Calculated properties

MEAM (force field) run on aluminium nitride in P6₃/mmc, uniaxially strained by +1.5% along [112̄0], zero transverse strain (remark: without LO-TO splitting) finished: highest zone-center phonon frequency = 705 cm⁻¹ [measured: AlN (F-43m): highest zone-centre phonon = 646 cm⁻¹ (film, infrared spectroscopic ellipsometry)]